DFT results

Experiment gives MoSSe (Janus 1H monolayer, P3m1) an optical gap of 1.75 eV (monolayer, 77 K, photoluminescence). We ran HSE06+D3(BJ) on bulk Janus 3R-MoSSe (at 2 gigapascals) and found that its theoretical band gap is 1.0 eV.

When Ti2V2C3N [Cmmm, orthorhombic] is calculated with HSE12s, the theoretical band gap is 0.0 eV.

In experiments on TlInTe2 (I4/mcm) at ambient pressure, the band gap is 0.86 eV (indirect). We ran HSE06 hybrid DFT on tetragonal TlInTe2 [I4/mcm] (at 6 GPa) and found that its theoretical band gap is 0.2 eV.

Measurements on unstrained Al2O3 (sapphire, R-3c) find a band gap of 9.25 eV. We ran HSE06 hybrid DFT on Al2O3 (alumina) [R3m, rhombohedral] (-1.2% (10-10) biaxial strain) and found that its theoretical band gap is 6.2 eV.